{"compound": "ZrPdSb", "space_group": "#62", "method": "DFT-PBE", "average volume per atom [Å³/atom]": 20.0, "measured": "volume = 19.17 Å³/atom (diffraction)"}
{"compound": "Rb2BaBr4", "space_group": "I-42d", "method": "r2SCAN+rVV10", "formation energy from the elements [eV per atom]": -2.23}
{"compound": "potassium bisulfate", "space_group": "#19", "method": "G₀W₀@r2SCAN", "smallest direct quasiparticle gap from G0W0 on top of r2SCAN [eV]": 9.48, "energy difference between the lowest direct and fundamental quasiparticle gaps (G₀W₀, r²SCAN starting point) [eV]": 0.00}
{"compound": "CrTiO3", "space_group": "#9", "method": "r2SCAN+U", "average volume per atom [Å³/atom]": 10.2}
{"compound": "LiEu4MgN2", "space_group": "#166", "method": "DFT-r2SCAN", "net spin moment [μB/atom]": 3.67}
{"compound": "Si6C8N3F15", "space_group": "#143", "system": "gap: own, wavelength: 589, thickness: 500", "method": "r2SCAN+rVV10 with independent particles and r2SCAN+rVV10's gap, where absorption reaches 1 per μm", "optical absorption edge taken at α = 1 μm⁻¹ [eV]": 0.18}
{"compound": "Fe4As3P2S3", "space_group": "#1", "method": "DFT-r2SCAN", "maximum local magnetic moment [μ_B]": 1.15, "magnetization [T]": 0.00, "E(lowest non-FM order) − E(FM) [meV per magnetic atom]": -14}
{"compound": "CsMnAs", "space_group": "P4/nmm", "method": "DFT-r2SCAN", "crystal density [g/cm3]": 4.94, "ΔE vs. competing phases [meV/atom]": -137, "cohesive energy [eV per atom]": 2.92}
{"compound": "1T-Nb2CS2", "space_group": "P-3m1", "method": "optB86b-vdW", "average volume per atom [Å³/atom]": 15.9, "measured": "volume = 15.82 Å³/atom (diffraction)"}
{"compound": "LiOH", "space_group": "P4/nmm", "method": "r2SCAN+rVV10", "formation energy from the elements [eV per atom]": -1.66, "measured": "formation enthalpy = -487.5 kJ/mol (298 K, reaction-solution calorimetry)"}
{"compound": "Rb2IrCl6", "space_group": "#225", "method": "r2SCAN+rVV10", "maximum local magnetic moment [μ_B]": 0.52, "magnetization [T]": 0.05, "magnitude of the spin polarisation of the Fermi-level density of states [%]": 100, "E(lowest non-FM order) − E(FM) [meV per magnetic atom]": 28}
{"compound": "CsBa2Co2F9", "space_group": "#160", "method": "DFT-r2SCAN", "formation energy from the elements [eV per atom]": -3.19}